Formula	Space group	System	Theory	Result	experiment
Ac4NiMn3O12	R-3c	-	r2SCAN+U	energy of formation -2.93 eV/atom	-
Hf₄CuSi₂	Cmmm	-	DFT-r2SCAN	energy of formation -0.46 eV/atom	-
ThNi₃Pd₂	Cmmm	-	DFT-r2SCAN	density 11.10 g/cm³; energy above competing phases 89 meV/atom; cohesive energy 5.14 eV/atom; states at Fermi level 0.75 per eV per atom	-
Lu₂NiGa₃	Cm	-	DFT-r2SCAN	volume 17.9 Å³/atom	-
Cu2BeO3	Cmc21	-	DFT-r2SCAN	energy of formation -1.30 eV/atom	-
TlMnBr₄	R3̄	-	DFT-r2SCAN	largest atomic moment 3.80 μB; magnetisation 0.24 T; lead of parallel spins over the best other order 15 meV per magnetic atom	-
Ni(OH)2	Pmn21	-	DFT-HSE06	theoretical band gap 4.78 eV	Ni(OH)2 (P-3m1): optical gap = 3.7 eV (approximate, p-type, discharged electrode material, optical absorption)
FeTaO4	Cmmm	-	r2SCAN+U	largest atomic moment 4.03 μB; magnetisation 0.00 T; lead of parallel spins over the best other order -18.9 meV per magnetic atom	FeTaO4 (P42/mnm): ordered moment = 2.96 μB (for Fe, 77 K)
LiCoMnO4	Imma	element: Li	r2SCAN+U	energy above rivals once emptied of Li 152 meV per atom	-
ilmenite-type manganese metagermanate	-	-	r2SCAN+U	density 5.57 g/cm³; energy above competing phases -13 meV/atom	MnGeO3 (orthopyroxene (enstatite type), Pbca): density = 4.777 g/cm³ (X-ray lattice constants)
RbSnI₃ (rubidium tin iodide)	Cmcm	-	DFT-r2SCAN	volume 43.4 Å³/atom	RbSnI3 (Pnma): volume = 41.84 Å³/atom (diffraction)
cubic perovskite cesium tin iodide	-	-	DFT-HSE06	theoretical band gap 0.66 eV	-